First-principles data

Q: What does DFT-PBEsol give for CaZrSb2 in R-3m (compare: mixture)?
A: The PBEsol equilibrium volume is 27.07 Å3/atom and the PBEsol formation energy is -0.836 eV atom⁻¹.

Q: What does DFT-PBEsol give for Ni2IrPt2 in R-3m, no. 166 (compare: mixture)?
A: The PBEsol equilibrium volume is 13.16 Å3/atom, the PBEsol formation energy is -0.015 eV atom⁻¹ and the largest atomic magnetic moment calculated with the PBEsol functional is 0.00 Bohr magnetons.

Task: estimate the DFT-PBEsol result for Pa2Ni9P in Immm, no. 71 (compare: mixture).
Answer: PBEsol equilibrium volume 12.85 Å3/atom and PBEsol formation energy -0.545 eV atom⁻¹

Task: estimate the DFT-PBEsol result for cubic Gd2Ge2O7 (compare: structure).
Answer: PBEsol equilibrium volume 11.33 Å3/atom, PBEsol formation energy -2.655 eV atom⁻¹ and largest atomic magnetic moment calculated with the PBEsol functional 6.73 Bohr magnetons
Experimentally, Gd2Ge2O7 (P1) has a volume of 13.02 Å³/atom (diffraction).

Q: What does DFT-PBEsol give for NbV3O10 in P21 (compare: mixture)?
A: The PBEsol equilibrium volume is 15.51 Å3/atom and the PBEsol formation energy is -2.431 eV atom⁻¹.

Task: estimate the DFT-PBEsol result for LiYMg6 in P-43m, no. 215 (compare: mixture).
Answer: PBEsol equilibrium volume 23.56 Å3/atom, PBEsol formation energy -0.013 eV atom⁻¹ and largest atomic magnetic moment calculated with the PBEsol functional 0.00 Bohr magnetons

Q: What does DFT-PBEsol give for W2MoAu2Si5 in Pmmn (compare: mixture)?
A: The PBEsol equilibrium volume is 14.34 Å3/atom and the PBEsol formation energy is -0.345 eV atom⁻¹.

Task: estimate the DFT-PBEsol result for SrCa3Y2Hf8Cu3Te6 in I4/mmm, no. 139 (compare: mixture).
Answer: PBEsol equilibrium volume 24.75 Å3/atom and PBEsol formation energy -0.861 eV atom⁻¹

Task: estimate the DFT-PBEsol result for Cs2Ba25Ti2O28 in P4mm (compare: mixture).
Answer: PBEsol equilibrium volume 23.40 Å3/atom and PBEsol formation energy -2.557 eV atom⁻¹

Q: What does DFT-PBEsol give for Ta3WSe8 in Cm (compare: mixture)?
A: The PBEsol equilibrium volume is 21.23 Å3/atom, the PBEsol formation energy is -0.776 eV atom⁻¹ and the largest atomic magnetic moment calculated with the PBEsol functional is 0.11 Bohr magnetons.

Task: estimate the DFT-PBEsol result for ScCo2As in Fm-3m (compare: mixture).
Answer: PBEsol equilibrium volume 12.75 Å3/atom, PBEsol formation energy -0.452 eV atom⁻¹ and largest atomic magnetic moment calculated with the PBEsol functional 1.05 Bohr magnetons

Q: What does DFT-PBEsol give for CaAuSb in P6_3mc, no. 186 (compare: elements)?
A: The PBEsol equilibrium volume is 23.71 Å3/atom and the PBEsol formation energy is -0.840 eV atom⁻¹.
As measured, CaAuSb (P63/mmc) has a volume of 23.85 Å³/atom (diffraction).

Task: estimate the DFT-PBEsol result for Al2Si2O7 in P2_1/c, no. 14 (compare: mixture).
Answer: PBEsol equilibrium volume 9.44 Å3/atom and PBEsol formation energy -2.916 eV atom⁻¹
In experiments on Al2Si2O7 (metakaolinite), the formation enthalpy is -792.7 kcal/mol, or -3.125 eV/atom (298 K).

Q: What does DFT-PBEsol give for Fe7Ni8Ge8 in F-43m, no. 216 (compare: mixture)?
A: The PBEsol equilibrium volume is 14.13 Å3/atom, the PBEsol formation energy is -0.013 eV atom⁻¹ and the largest atomic magnetic moment calculated with the PBEsol functional is 2.80 Bohr magnetons.

Q: What does DFT-PBEsol give for Ba5BeTa24O66 in P1, no. 1 (compare: mixture)?
A: The PBEsol equilibrium volume is 13.28 Å3/atom and the PBEsol formation energy is -2.965 eV atom⁻¹.

Q: What does DFT-PBEsol give for Ta4Ag3Al4C2 in P-3m1 (compare: mixture)?
A: The PBEsol equilibrium volume is 15.06 Å3/atom and the PBEsol formation energy is -0.385 eV atom⁻¹.

Task: estimate the DFT-PBEsol result for Mn2WSi in Fm-3m, no. 225 (compare: mixture).
Answer: PBEsol equilibrium volume 11.78 Å3/atom and PBEsol formation energy -0.319 eV atom⁻¹

Task: estimate the DFT-PBEsol result for ZrNiSb in Pnma, no. 62 (compare: mixture).
Answer: PBEsol equilibrium volume 17.39 Å3/atom and PBEsol formation energy -0.707 eV atom⁻¹

Q: What does DFT-PBEsol give for PrNiRhAs2 in P4/nmm, no. 129 (compare: mixture) (remark: 4f levels left out)?
A: The PBEsol equilibrium volume is 16.93 Å3/atom and the PBEsol formation energy is -0.939 eV atom⁻¹.

Q: What does DFT-PBEsol give for La3AlC in Pm-3m, no. 221 (compare: mixture)?
A: The PBEsol equilibrium volume is 27.04 Å3/atom and the PBEsol formation energy is -0.157 eV atom⁻¹.

Q: What does DFT-PBEsol give for DyFeSi in P4/nmm (compare: mixture) (remark: 4f levels left out)?
A: The PBEsol equilibrium volume is 17.00 Å3/atom and the PBEsol formation energy is -0.698 eV atom⁻¹.

Q: What does DFT-PBEsol give for LiGdSiO4 in Pnma, no. 62 (compare: structure)?
A: The PBEsol equilibrium volume is 12.16 Å3/atom, the PBEsol formation energy is -3.023 eV atom⁻¹ and the largest atomic magnetic moment calculated with the PBEsol functional is 6.78 Bohr magnetons.

Task: estimate the DFT-PBEsol result for MgIn2O4 in P4122 (compare: mixture).
Answer: PBEsol equilibrium volume 12.51 Å3/atom and PBEsol formation energy -1.943 eV atom⁻¹

Task: estimate the DFT-PBEsol result for Ca3WO6 in P2_1/c, no. 14 (compare: structure).
Answer: PBEsol equilibrium volume 12.68 Å3/atom and PBEsol formation energy -2.893 eV atom⁻¹
Experiment gives Ca3WO6 (P21/c) a volume of 12.91 Å³/atom (diffraction) and a formation enthalpy of -2933 kJ/mol (298 K).